PtBaP [#198] (lattice parameters set to BaPtAs values) was studied in GGA-PBE, where its D(E) averaged from about 0.4 eV below to about 0.4 eV above EF equals 0.424 states/eV per atom.
MoZrN₂ [#164] (-2% [11̄00] uniaxial strain) was studied in GGA-PBE, where its a-axis lattice constant equals 2.932 Å, its cell parameter along the c axis equals 5.868 Å, its crystal density equals 8.075 g/cm³, its average nearest-neighbor distance equals 2.220 Å, its shortest Zr nearest-neighbour distance equals 2.296 Å and its longest Zr–neighbour distance in the first coordination sphere equals 2.304 Å.
Within GGA-PBE, TiHfO₄ [#12] (+2% biaxial strain parallel to (010)) is found to have a longest O–neighbour distance in the first coordination sphere of 2.173 Å and a (010) out-of-plane strain of -1.681 %.
Within GGA-PBEsol, Al₂Ga₂SbPAs₂ [#39] (-1.5% biaxial strain parallel to (010)) is found to have a cell volume per atom of 23.1 Å³/atom.
Within r²SCAN, Cu₄Ni₃ [#139] (at 16 gigapascals) is found to have a D(E) averaged from about 0.2 eV below to about 0.2 eV above EF of 0.718 states/eV per atom, a spin polarisation in the vicinity of the Fermi level of -40.35 % and a largest single-site spin moment (m_max) of 0.508 Bohr magnetons.
Within GGA-PBE, InBAsSb [#25] is found to have a cell volume per atom of 23.7 Å³/atom.
Sc2Y2AlN5 [R3m] was studied in GGA-PBEsol, where its formation energy from the elements equals -1.74 eV/atom.
Within TPSS, Al₄Cu [#68] is found to have a D(E) averaged from about 0.2 eV below to about 0.2 eV above EF of 0.346 states/eV per atom.
TaCaO₃ [#221] (-1.5% [110] uniaxial strain) was studied in GGA-PBEsol, where its crystal density equals 7.067 g/cm³, its average nearest-neighbor distance equals 2.149 Å, its shortest Ca nearest-neighbour distance equals 2.777 Å, its longest Ca–neighbour distance in the first coordination sphere equals 2.854 Å and its avg. transverse strain εT equals 0.646 %.
Ga₃AlSbP₃ [#160] was studied in DFT-LDA, where its hole effective mass mh* harmonically averaged over directions equals 0.167 m₀.
Within GGA-PBE, Mn₅SrAs₃ [#63] is found to have a computed lowest unoccupied minus highest occupied band energy on the Brillouin-zone sampling grid (can exceed the band gap, 0 if smaller than 0.1 eV) of 0.00 eV.
Experiment gives AgGa0.5In0.5Se2 (alloy, I-42d) a band gap of 1.4 eV (optical transmission edge). Within HSE06@PBE, GaInAg₂Se₄ [#82] is found to have a computed minimum direct band gap of 1.040 eV.
Rh₃La₇ [#186] (lattice parameters set to La₇Ni₃ values) was studied in GGA-PBE, where its average nearest-neighbor distance equals 2.895 Å and its mean Rh-site bond distance (CN = 6) equals 2.953 Å.
When NbN (Fm-3m) is measured, the volume is 10.52 Å³/atom (diffraction). δ-NbN was studied in DFT-LDA, where its cell volume per atom equals 10.3 Å³/atom.
Within PBE+D3, a 2D sheet of Ga₂SeS (remark: doubtful) is found to have a VBM depth below vacuum of 5.79 eV.
AgNaCl₂ [#164] (-1.5% biaxial strain parallel to (0001)) was studied in GGA-PBEsol, where its cell volume per atom equals 20.8 Å³/atom.
KNO₃ phase IV (+3% biaxial strain parallel to (001), zero out-of-plane strain) was studied in PET-OMAD-S (machine-learned potential), where its energy difference ΔE with respect to the unstrained lattice equals 3.036 meV atom⁻¹ and its average in-plane stress (tensile positive) equals 0.946 GPa.
NiSrBaAsO₆ [#216] (uniaxial ε_[001] = +3%, ε⊥ = 0) was studied in GGA-PBEsol (remark: doubtful), where its D(E) averaged from about 0.2 eV below to about 0.2 eV above EF equals 0.469 states/eV per atom.
Ta₂FeScO₈ [#44] was studied in SevenNet-0 (machine-learned potential) (remark: without LO-TO splitting), where its highest phonon wavenumber at q = 0 (without LO–TO splitting) equals 793 1/cm.
Within optB86b-vdW, a 2D sheet of MnPS₃ (lattice parameters set to MnPSe₃ values) is found to have an EA of 5.39 eV.
Experiment gives RuTi (Pm-3m) a volume of 14.42 Å³/atom (diffraction). Within TPSS, B2 RuTi is found to have a cell volume per atom of 14.4 Å³/atom.
Ti₂WHfO₈ [#21] was studied in GGA-PBEsol, where its formation energy from the elements equals -2.89 eV/atom.
Within r²SCAN, Ge₈S₃Se₂Te₃ [#12] (at 1.5 gigapascals) is found to have a longest Te–neighbour distance in the first coordination sphere of 3.010 Å and a ΔV/V of -4.572 %.
SnSi₄C₅ [#156] was studied in rSCAN, where its me* equals 0.41 m₀.